Computed values

Crystal, Space group, System, Theory, Remark, Result, observed
Pb3Si, Pmma, -, LDA, -, volume 32 Å³ per atom, -
MgSc3Mn2, P4/mmm, -, HSE, doubtful: it relaxed to a cell whose proportions differ from the given one's by over 8%, elastic constant C13 46.36 GPa; elastic constant C33 74.22 GPa; elastic constant C44 65.26 GPa; largest spin moment on one atom 4.412 μB; Poisson's ratio (Hill average) 0.215; longitudinal speed of sound in a polycrystal 5.710 km/s, -
WNi2Al, P63/mmc, -, HSE, -, theoretical band gap 0.0 eV, -
Ca2MgN2, Cc, -, r2SCAN+D4, -, highest zone-centre vibration of the computed cell 516.1 cm⁻¹; energy of mixing from Ca3N2 and Mg3N2 in the R-3c structure 56.84 meV/atom, -
V2Sn, I4/mmm, under biaxial strain of +2% in the (100) plane, PBEsol+DMFT, -, largest lasting moment of a d shell in the paramagnet 0.222 μB; largest instantaneous moment of a d shell 1.935 μB; mass enhancement of the quasiparticles 1.350, -
Zn2SiO4, Cmmm, -, PBE0, -, theoretical band gap 4.5 eV, "Zn2SiO4 (willemite, R-3): band gap 5.4 eV"
Ta8Al, I4/mmm, -, HSE, -, energy of formation -0.1 eV per atom, -
La3Bi2Se, Immm, -, r²SCAN, -, density of states within about 0.2 eV of the Fermi level 0.369 states/eV per atom, -
LiCu3O2, P2, -, MACE-MPA-0+D3(BJ) (machine-learned potential), -, shear modulus (Hill average) 11.82 GPa; Young's modulus (Hill average) 34.04 GPa; Poisson's ratio (Hill average) 0.440; longitudinal speed of sound in a polycrystal 4.656 km/s; transverse speed of sound in a polycrystal 1.526 km/s; elastic Debye temperature 222.7 K, -
HfZr3W4N4, I4mm, -, HSE, -, lowest optical phonon at the zone centre (negative if imaginary) 121.4 cm⁻¹, -
Cd2Sn2SSe3, P3m1, -, LAK, -, volume 34 Å³ per atom, -
NiPt3Au4, R-3m, -, EAM (force field), -, elastic constant C44 41.87 GPa; highest zone-centre vibration of the computed cell 173.2 cm⁻¹; energy of mixing from PtAu and NiAu in the R-3m structure -13.55 meV/atom; Poisson's ratio (Hill average) 0.404; longitudinal speed of sound in a polycrystal 3.719 km/s; transverse speed of sound in a polycrystal 1.495 km/s, -
Ni5Al3, Cmmm, -, optB88-vdW, without LO-TO splitting, top optical phonon 395 cm⁻¹, -
GaAlO3, R3m, external pressure of 1.5 GPa, HSE06+D3(BJ), -, theoretical smallest direct gap 4.386 eV, "GaAlO3 (alloy, R-3c): band gap 6.45 eV (film, XPS energy-loss onset)"
Sr2CaI6, P-62m, -, r²SCAN, -, highest zone-centre vibration of the computed cell 134.0 cm⁻¹, -
MgAg2SnTe4, I-4, +2.4% uniaxial strain along [100], WC, without LO-TO splitting, top optical phonon 255 cm⁻¹, -
SbGaSO6, P312, -, r²SCAN, -, volume 11 Å³ per atom, -
ordered Hf0.2Zr0.8, Immm, under biaxial strain of -2% in the (010) plane, PET-MAD-S 1.6 (machine-learned potential), -, volume 22 Å³ per atom, -
Sc2CoIn, Cmmm, -, PBEsol+DMFT, -, theoretical band gap 0.0 eV, -
GaGeTe, C2/m, +1.5% axial strain in the [100] direction, r2SCAN+rVV10, -, lowest optical phonon at the zone centre (negative if imaginary) 41.15 cm⁻¹, -
CdZnSc4O8, F-43m, -, PET-OMAD-S (machine-learned potential), -, bulk modulus 152 GPa, -
BaSr3Au2O4I2, Cm, -, GGA-PBEsol, -, shear modulus (Hill average) 16.73 GPa; Young's modulus (Hill average) 44.87 GPa; highest zone-centre vibration of the computed cell 589.3 cm⁻¹; energy of mixing from Ba2AuO2I and Sr2AuO2I in the R-3m structure 4.876 meV/atom; Poisson's ratio (Hill average) 0.341; longitudinal speed of sound in a polycrystal 3.354 km/s, -
Ga4BSb5, Imm2, -, GGA-PBEsol, -, volume 26 Å³ per atom, -
Au3Al, R-3m, -, LDA, doubtful, mean Fermi velocity 6.805 10⁵ m/s, -